Hg3Zn2S5 (R3m)
functional: PET-MAD-S 1.6 (machine-learned potential)
lowest zone-center optical phonon frequency (negative if imaginary): 19.23 1/cm
Tr(κL)/3 at 300 K: 0.777 W/(m K)
κL perpendicular to c at 300 K: 0.918 W/(m K)
c-axis component of the lattice thermal conductivity tensor at 300 K: 0.495 W/(m K)
κl,avg (300 K, no isotope scattering): 0.785 W/(m K)

ZnCdMgO3 (P-3m1), under uniaxial strain of -3% in the [0001] direction
functional: PBEsol
mean atomic volume: 10.5 A^3/atom

NiRhTi6 (Pm-3)
functional: LDA
density of states N(E) averaged over approximately EF ± 0.2 eV: 1.265 states/eV per atom

sodium niobium oxide (P4mm)
functional: OFR2
formation energy from the elements: -2.59 eV per atom
lab value: NaNbO3 (orthorhombic perovskite, Pbcm): formation enthalpy -1299 kJ/mol (powder, 298 K, oxide melt solution calorimetry with thermochemical cycle)